First-principles data

With DFT-PBEsol, we obtain for the (100) surface plane of ordered Si1.5Ge0.5C in I-4m2, No. 119 (film 8.1 angstroms in thickness) a density of states within about 0.2 eV of the Fermi level of 0.189 states/eV per atom.
With DFT-PBE, we obtain for the (100) surface plane of CaFe2PAs in I4mm, No. 107 (film 3.9 angstroms in thickness) (remark: doubtful) an ionization energy of 4.71 eV.
Calculations on V(S)^{×} (next to 3 Nb) in NbMoS4 in P-6m2, No. 187 (supercell size: 24 atoms, reference: pure elements) with DFT (LDA) (remark: doubtful: it includes the strain energy of another functional's geometry) yield a defect formation energy of 2.71 eV.
With hybrid DFT (HSE06), we obtain for ordered Bi4Te0.5Se2.5 in P2/m, No. 10 (remark: doubtful: it includes the strain energy of another functional's geometry) an energy of mixing from Bi4Te3 and Bi4Se3 in the R-3m structure of 15.18 meV/atom.
Calculations on the (100) surface plane of cotunnite-type calcium hydride in Pnma, No. 62 (film 8.9 angstroms in thickness) with PBE+D3 yield an ionization energy of 5.68 eV.
Calculations on the (11-20) surface plane of RuWN2 in P3m1, No. 156 (film 5.6 angstroms in thickness) with DFT-PBE yield a work function of 4.25 eV.
Measurements on bulk YBi (Fm-3m) find a band gap of 0 eV (metallic, no gap). Calculations on the (110) surface plane of rock salt yttrium bismuthide (film 13.2 angstroms in thickness) with DFT (r2SCAN) yield a calculated band gap of 0.00 eV.
Calculations on ordered Al0.25In0.75P in P-43m, No. 215 with DFT-PBEsol yield a volume of 24.0 Å³/atom.